Within HSE06 hybrid DFT, hexagonal barium digermanide [P6/mmm, No. 191] (remark: doubtful) is found to have a mean Fermi velocity of 5.695 10⁵ m/s.

tetragonal Co3Pt5 [P4/mmm, No. 123] was studied in r2SCAN meta-GGA, where its volume equals 13.9 Å³/atom.

Within r2SCAN meta-GGA, triclinic NaAgTa2N4 [P1, No. 1] is found to have a volume of 15.2 Å³/atom.

orthorhombic AgZn5 [Cmmm, No. 65] (+2.4% biaxial strain in the (001) plane) was studied in PET-OMat-S (machine-learned potential), where its volume equals 15.5 Å³/atom.

Within DD-RSH-CAM, triclinic ordered Ta1.5Nb0.5O5 [P1, No. 1] (-1.5% uniaxial strain along [100]) is found to have a computed smallest direct gap of 5.333 eV.

tetragonal CClN [I4mm, No. 107] (at 1.5 GPa) was studied in PET-OMat-S+D3(BJ) (machine-learned potential), where its volume equals 19.9 Å³/atom. Measurements on CClN (Pmmn) at ambient pressure find a volume of 21.63 Å³/atom (diffraction).

Within MACE-MPA-0 (machine-learned potential), CuAl2-type dichromium boride (+2% biaxial strain in the (001) plane) is found to have an energy relative to the unstrained cell of 13.80 meV/atom and a mean in-plane stress, positive in tension of 11.48 GPa.

Within DFT (PBEsol), trigonal Ta3V2CN4 [P3m1, No. 156] is found to have a density of states within about 0.2 eV of the Fermi level of 0.357 states/eV per atom, a shear modulus (Hill average) of 228.2 GPa, a Young's modulus (Hill average) of 559.3 GPa, an elastic constant C11 of 614.4 GPa, an elastic constant C12 of 208.2 GPa and an elastic constant C13 of 142.6 GPa.

tetragonal Fe2PtAl3 [P4/mmm, No. 123] was studied in PBEsol+SOC, where its magnetic moment equals 0.08 μB/atom.

10H-zinc(II) sulfide was studied in r2SCAN meta-GGA, where its volume equals 19.6 Å³/atom. Experimentally, it has a volume of 19.76 Å³/atom (10-layer polytype, diffraction).

Within HSE06 hybrid DFT, monoclinic HfNi3Si4 [Pm, No. 6] is found to have a density of states within about 0.2 eV of the Fermi level of 0.258 states/eV per atom.

trigonal Nb2ZrS4Te2 [P-3m1, No. 164] was studied in r2SCAN+rVV10, where its volume equals 23.0 Å³/atom.

Within HSE06 hybrid DFT, tetragonal SrTiO3 [I4/mcm] (+0.75% biaxial strain in the (110) plane) is found to have a computed band gap of 3.32 eV. In the lab, unstrained SrTiO3 (perovskite, I4/mcm) shows a band gap of 3.26 eV (single crystal, 3 K, optical absorption).

Within revPBE0, stannite CZGS is found to have an onset of strong absorption (10 per μm) of 3.164 eV, a reflectance at 589 nm of 21.25 %, a refractive index at 589 nm of 2.710, an extinction coefficient at 589 nm of 0.000, a refractive index at 193 nm of 2.727 and an extinction coefficient at 193 nm of 1.596. Experiment gives Cu2ZnGeS4 (phase not stated) a refractive index of 2.65 (at 886 nm, at photon energy 1.4 eV).

Within MACE-MPA-0 (machine-learned potential), Ni2GeSi [Pmc21] is found to have a formation energy of -0.39 eV/atom.

Within CHGNet 0.3.0 (machine-learned potential), cubic NdRh3B [Pm-3m, No. 221] is found to have a volume of 15.5 Å³/atom. When it is measured, the volume is 14.92 Å³/atom (diffraction).